Computed values

formula	symmetry	theory	remark	result	lab value
AlIrRuTi	P4mm, tetragonal	PBEsol	doubtful	stiffness matrix element C44 123.0 GPa; Poisson's ratio from the Hill-averaged bulk and shear moduli 0.276; polycrystalline longitudinal sound velocity 6.072 km s⁻¹; polycrystalline shear wave velocity 3.376 km s⁻¹; Θ_D (elastic) 466.4 K	-
Y4Pd4InBi	P4/m	PET-OMAD-S (machine-learned potential)	-	stiffness matrix element C44 37.53 GPa	-
fcc indium	-	PBE	-	stiffness matrix element C44 8.40 GPa; Poisson's ratio from the Hill-averaged bulk and shear moduli 0.460	In (I4/mmm): Poisson's ratio 0.45 (polycrystal, ultrasonic pulse-echo)
MgZn2Se3	P3m1	MACE-MPA-0 (machine-learned potential)	-	stiffness matrix element C44 18.59 GPa	-
LaO6PbTi2	R32, rhombohedral	PET-OMat-S (machine-learned potential)	-	stiffness matrix element C44 42.96 GPa	-
CCd2Fe6N	P4/mmm, tetragonal	SevenNet-0 (machine-learned potential)	-	stiffness matrix element C44 46.22 GPa; Poisson's ratio from the Hill-averaged bulk and shear moduli 0.349; polycrystalline longitudinal sound velocity 5.654 km s⁻¹; polycrystalline shear wave velocity 2.720 km s⁻¹; Θ_D (elastic) 401.7 K	-
Co2IrSi6	I4/mmm	SevenNet-0 (machine-learned potential)	-	stiffness matrix element C44 30.53 GPa	-
Co2Cu4PdPt	P4mm, tetragonal	SevenNet-0 (machine-learned potential)	-	stiffness matrix element C44 59.33 GPa; Poisson's ratio from the Hill-averaged bulk and shear moduli 0.364; polycrystalline longitudinal sound velocity 4.361 km s⁻¹; polycrystalline shear wave velocity 2.019 km s⁻¹; Θ_D (elastic) 291.1 K	-
titanium orthosilicate (TiSiO4)	P-421m, tetragonal	rigid-ion Morse (force field)	-	stiffness matrix element C44 127.5 GPa; Poisson's ratio from the Hill-averaged bulk and shear moduli 0.274; polycrystalline longitudinal sound velocity 10.35 km s⁻¹; polycrystalline shear wave velocity 5.775 km s⁻¹; Θ_D (elastic) 907.5 K	-
In3P2As	P3m1	PBE	doubtful	stiffness matrix element C44 24.54 GPa; Poisson's ratio from the Hill-averaged bulk and shear moduli 0.282; Vickers hardness predicted by an empirical model 4.026 GPa; polycrystalline longitudinal sound velocity 4.256 km s⁻¹; polycrystalline shear wave velocity 2.346 km s⁻¹; Θ_D (elastic) 257.9 K	-
Cd2S3TeZn2	P3m1, trigonal	Stillinger-Weber (force field)	-	stiffness matrix element C44 26.86 GPa; Poisson's ratio from the Hill-averaged bulk and shear moduli 0.334; polycrystalline longitudinal sound velocity 5.030 km s⁻¹; polycrystalline shear wave velocity 2.513 km s⁻¹; Θ_D (elastic) 290.8 K	-
Ga4SSe2Te	P3m1, trigonal	PET-OMat-S+D3(BJ) (machine-learned potential)	-	stiffness matrix element C44 8.24 GPa	-